DFT results

r2SCANh gives ordered Cd0.25Hg0.75Te [Amm2, no. 38] an energy of mixing ΔE_mix (reference states: CdTe and HgTe, both in space group P42/mnm) of 2.306 meV per atom.

r2SCAN meta-GGA gives SnNb2O6 [C2/c] (-4.5% biaxial strain in the (001) plane) a lowest optical-branch frequency at the BZ center (negative for an imaginary mode) of 54.52 cm-1, an average high-frequency dielectric constant of 6.468 and a n_∞ (orientational average) of 2.543.

DFT (PBEsol) predicts that Zn6Pt3CuMg2 [Imm2, no. 44] has a bulk modulus K of 121 GPa.

r2SCAN meta-GGA gives Ni5Mn [P2/m, no. 10] a density of electronic states g(E) within roughly 0.4 eV on either side of the Fermi level of 0.765 states/eV per atom, a spin polarisation near the Fermi level of -55.42 % and a maximum site-projected spin moment of 3.624 μ_B.

r2SCAN+D3(BJ)-ATM gives ZnGeO3 (zinc metagermanate) [Amm2, no. 38] (+0.8% uniaxial strain along [010]) (remark: without LO-TO splitting) a highest-frequency Γ mode without LO–TO splitting of 843 cm-1.

PET-OMat-S (machine-learned potential) gives Sn2CaSb [P4/mmm, no. 123] (-1.5% biaxial strain in the (001) plane) a ΔE vs. the undeformed cell of 1.554 meV per atom and a mean biaxial stress (tension positive) of -0.589 GPa.

HISS gives In2Zn2NiPdZr2 [P-4m2, no. 115] a density of electronic states g(E) within roughly 0.2 eV on either side of the Fermi level of 0.276 states/eV per atom.

rSCAN predicts that Zn2AgAu2Ba [P-3m1, no. 164] (remark: doubtful: it includes the strain energy of another functional's geometry) has an E_form of -0.43 eV per atom.

r2SCAN meta-GGA predicts that SnCeMg [I4/mmm, no. 139] (+2% biaxial strain in the (100) plane) has a mean atomic volume of 28.8 Å^3/atom.

DFT (PBEsol) predicts that Na2Ge2O5 [C2/m] (on the lattice of Na2Ti2O5) (remark: without LO-TO splitting) has a highest-frequency Γ mode without LO–TO splitting of 844 cm-1.

SCAN gives AuCaBaAs [F-43m, no. 216] a mean atomic volume of 27.9 Å^3/atom.

HISS gives CuPt2LaSi2 [P-3m1, no. 164] a calculated band gap of 0.00 eV.

rVV10 predicts that FeF4 (iron tetrafluoride) [Cmmm, no. 65] (+0.75% uniaxial strain along [100]) (remark: not the ground state; doubtful: two programs disagree under rVV10) has a mean atomic volume of 12.6 Å^3/atom.

SCAN+rVV10 predicts that CuAlTe2 (copper aluminum telluride) [P-4m2, no. 115] has an E_form of -0.35 eV per atom.

r2SCAN meta-GGA predicts that AgGeSiAs3 [P1] has a density of electronic states g(E) within roughly 0.4 eV on either side of the Fermi level of 0.142 states/eV per atom and a highest Γ-point phonon frequency of the simulation cell of 392.7 cm-1.

SevenNet-l3i5 (machine-learned potential) gives ZnNbHfC [P-3m1, no. 164] a mean atomic volume of 15.6 Å^3/atom.

DFT (PBEsol) predicts that Sc2TiN [Immm] (on the lattice of Sc2ZrN) has a bulk resistivity at room temperature of 58.1 μΩ-cm.

HSE06 hybrid DFT gives ordered RbNaS0.5Te0.5 [P4mm, no. 99] (on the lattice of Cs2Na2STe) a calculated smallest valence-to-conduction band gap at the same k-point of 2.552 eV.

r2SCAN meta-GGA predicts that ordered Mg0.4Zn0.6S0.4Se0.2Te0.4 [Cm, no. 8] has a static ε_r of 8.8.

HISS gives PdSnSb2 [Cmmm] an aggregate shear-wave velocity V_S of 1.545 km/s and an elastic Debye temperature θ_D of 179.5 K.

DD-r2SCANH gives NaScSSe [R3m, no. 160] (on the lattice of ScAgSSe) a calculated smallest valence-to-conduction band gap at the same k-point of 3.714 eV.

DFT (PBEsol) gives NaLiSrBr4 [Cm] an electron effective mass of 0.35 mₑ.

DFT (PBEsol) predicts that ordered Cs0.5Rb0.5PbBr3 [Pmn21, no. 31] has a harmonic mean of the directional hole effective masses of 1.392 mₑ, an isotropic shear modulus μ (Hill approximation) of 7.27 GPa, an isotropic Young's modulus in the Voigt–Reuss–Hill (VRH) scheme of 18.86 GPa, a highest Γ-point phonon frequency of the simulation cell of 147.5 cm-1, an energy of mixing ΔE_mix (reference states: CsPbBr3 and RbPbBr3, both in space group Pnma) of 0.035 meV per atom and a Voigt-Reuss-Hill Poisson ratio ν_VRH of 0.298.

optB88-vdW predicts that Pd2W [Immm, no. 71] has a density of electronic states g(E) within roughly 0.2 eV on either side of the Fermi level of 0.611 states/eV per atom, a mean Fermi velocity ⟨v_F⟩ of 4.795 10⁵ m/s, a direction-averaged ω_p of 5.348 eV and a product of resistivity and electron mean free path, averaged over directions of 9.748 10⁻¹⁶ Ω m².

RS-DDH predicts that BiPS [P1] (remark: doubtful: the cells may differ in a second way, such as a distortion that only some of them made, so their differences needn't come from the stated change) has a calculated band gap of 0.83 eV.

HSE06 hybrid DFT predicts that Au3Sc2Ca [P4/mmm, no. 123] has a calculated band gap of 0.00 eV.

GAM predicts that In5AlP4Sb2 [P3m1] (-0.75% uniaxial strain along [1-100]) (remark: without LO-TO splitting) has a highest-frequency Γ mode without LO–TO splitting of 410 cm-1.

PET-MAD-S 1.6 (machine-learned potential) predicts that LiAlS2 (lithium aluminum disulfide) [R-3m, no. 166] has a lowest optical-branch frequency at the BZ center (negative for an imaginary mode) of 180.0 cm-1.

HSE06 hybrid DFT predicts that ordered AlAs0.5Sb0.5 [P3m1, no. 156] (-2.4% biaxial strain in the (10-10) plane) has a calculated smallest valence-to-conduction band gap at the same k-point of 0.741 eV.

HSE06 hybrid DFT gives Hf3VN4 [Pmmm] a calculated band gap of 0.00 eV.

Stillinger-Weber (force field) gives CdTe (cadmium telluride) [P42/mnm, no. 136] a mean atomic volume of 36.8 Å^3/atom. When CdTe (F-43m) is measured, the volume is 34.01 Å³/atom (diffraction).

r2SCAN meta-GGA gives Ga4B3P7 [R3m, no. 160] a calculated smallest valence-to-conduction band gap at the same k-point of 1.292 eV.